First-principles data

Calculations on Ta₄Ni (Fmmm) with DFT (LDA) yield a DOS within ~0.2 eV of EF of 1.132 states/eV per atom.
Calculations on Ti2PtAl3 (P63/mmc) with DFT (LDA) (remark: doubtful) yield a net spin moment of 0.00 μ_B/atom.
With DFT-PBEsol, we obtain for Sc3Ru2Pt (P4/mmm) a calculated band gap of 0.00 eV.
With DFT-HSE06, we obtain for Pb₄SnSe₂Te₃ (Imm2) (+4.5% biaxial strain in the (010) plane) a d_max from Sn to its first coordination shell of 3.383 Å and an ε⊥ (normal to the (010) plane) of -0.739 %.
Calculations on TiTaFeCo (F-43m) (-1% biaxial strain in the (001) plane) with mBEEF yield a DOS within ~0.2 eV of EF of 0.617 states/eV per atom, a Fermi velocity averaged over the Fermi surface of 3.522 10⁵ m/s, a spin polarisation of the electronic states near the Fermi level of 54.60 %, a maximum site-projected spin moment of 1.391 Bohr magnetons, a strain energy of 3.376 meV per atom and a mean in-plane stress (negative in compression) of -3.352 GPa.
Calculations on SrPbMgH₆ (P3m1) (+1.2% shear strain between [0001] and [1-100]) with DFT-r2SCAN yield a median ħω of optical transitions of 4.795 eV, a strain energy of 0.113 meV per atom and a shear stress τ of 0.257 GPa.
Calculations on NbMo₂S₄ (C2/m) with PBEsol+SOC yield a calculated band gap of 0.00 eV.
Calculations on Sr₂Au₆In (Fm-3m) (at 1.5 GPa) with r2SCAN-L yield a DOS within ~0.2 eV of EF of 0.237 states/eV per atom.
With DFT-PBEsol, we obtain for ordered Hf₀.₇₅Zr₀.₂₅O₂ (P-4m2) an E_form of -3.52 eV per atom.
With DFT-r2SCAN, we obtain for YMnC₂ (Cmcm) (spins 90° spiral) a DOS within ~0.4 eV of EF of 0.345 states/eV per atom and a maximum site-projected spin moment of 1.887 Bohr magnetons.
With HISS, we obtain for Ba₂UMnS₆ (Fm-3m) (+0.5% uniaxial strain along [110]) a net spin moment of 0.50 μ_B/atom.
With rev-vdW-DF2, we obtain for WMoSSe₃ (C2/m) a volume of 19.9 Å^3/atom.
With DFT-HSE06, we obtain for SrCrO₄ (strontium chromate) (Pnma) a calculated band gap of 4.05 eV. Experiment gives SrCrO4 (P21/c) a band gap of 2.44 eV (powder, UV-visible diffuse reflectance).
With DFT-HSE06, we obtain for Gd₄PtHg₂Ga (Pmmm) a DOS within ~0.2 eV of EF of 0.551 states/eV per atom, a spin polarisation of the electronic states near the Fermi level of 24.23 % and a maximum site-projected spin moment of 7.177 Bohr magnetons.
With PET-OMat-S+D3(BJ) (machine-learned potential), we obtain for ordered WSe₁.₂₅Te₀.₇₅ (P3m1) (-1% biaxial strain in the (0001) plane) a volume of 21.3 Å^3/atom.
With PET-OMat-S (machine-learned potential), we obtain for YPdGeSi (Cmcm) a Hill shear modulus of 28.83 GPa, an aggregate Young's modulus Y (VRH) of 78.80 GPa, a Poisson's ratio (Voigt–Reuss–Hill average) of 0.367, a polycrystalline longitudinal sound velocity of 4.591 km/s, a polycrystalline transverse sound velocity of 2.105 km/s and a Debye characteristic temperature from elastic data of 265.2 K.
With DD-PBE0, we obtain for AgAuB₂O₄ (C2) a calculated band gap of 4.11 eV.
With DFT-PBEsol, we obtain for SrCuSi (P6₃/mmc) an E_form of -0.35 eV per atom.
With PBEsol+DMFT, we obtain for ZrTi₇Au₂Ag₂ (I4mm) (+1.5% biaxial strain in the (001) plane) a calculated band gap of 0.00 eV.
Calculations on V₂FeGaN (P4/mmm) with DFT-r2SCAN yield an E_form of -0.53 eV per atom.
With DFT-HSE06, we obtain for VSn₂TaO₈ (Immm) a maximum site-projected spin moment of 1.658 Bohr magnetons.
With DFT-r2SCAN, we obtain for SiGe5 (P21/m) a hole effective mass (harmonic mean over directions) of 0.092 mₑ.
With DFT-HSE06, we obtain for AgInGeS4 (I-4) a volume of 25.1 Å^3/atom.
With rev-vdW-DF2, we obtain for Pb₃Cl₂Br₄ (P-3m1) (remark: doubtful: it relaxed to a cell whose proportions differ from the given one's by over 8%) a strong-absorption edge at α = 10 × 10⁴ cm⁻¹ of 3.498 eV, an optical reflectivity at a wavelength of 589 nm of 18.50 %, a n(589 nm) of 2.510, a 589 nm extinction coefficient of 0.000, a n(193 nm) of 0.762 and a 193 nm extinction coefficient of 1.961.
With DFT-PBEsol, we obtain for In₂ScAl₂N₅ (I-4m2) a conduction-band effective mass of 0.21 mₑ.
Calculations on NbW₂Mo₄ (I4mm) with PET-OMat-S (machine-learned potential) yield a volume of 16.2 Å^3/atom.
With PBEsol+DMFT, we obtain for Ti₂Mn₂Co₂GaAl (P-4m2) a maximum PM-phase persistent d-shell moment of 1.174 Bohr magnetons, a maximum short-time (τ = 0) d-shell moment of 2.117 Bohr magnetons and a quasiparticle mass enhancement 1/Z of 1.885.
With DFT-r2SCAN, we obtain for SnO (Pmn21) a hole effective mass (harmonic mean over directions) of 0.721 mₑ.
Calculations on GeS₃ (P2₁/m) (on the lattice of GeSe3) with DFT-HSE06 (remark: doubtful) yield a calculated smallest direct gap of 0.797 eV.
With DFT-HSE06, we obtain for V₃Cr₃Sb₂ (R32) (at 10 GPa) a calculated band gap of 0.00 eV.
Calculations on Zr₄Ir₄Si₃Ge (Pm) (-3% uniaxial strain along [100]) with HISS (remark: doubtful: the cells may be in different spin or electronic states, so their differences needn't come from the stated change) yield a DOS within ~0.4 eV of EF of 0.409 states/eV per atom, a strain energy of 16.13 meV per atom and an applied uniaxial stress (σ > 0 for tension) of -9.711 GPa.
Calculations on Ga₃AlBP₅ (R3m) with PET-OMat-S (machine-learned potential) yield a Hill shear modulus of 52.63 GPa, an aggregate Young's modulus Y (VRH) of 131.1 GPa, an elastic stiffness coefficient c11 of 154.5 GPa, an elastic stiffness coefficient c12 of 50.31 GPa, an elastic stiffness coefficient c13 of 42.21 GPa and an elastic stiffness coefficient c33 of 196.3 GPa.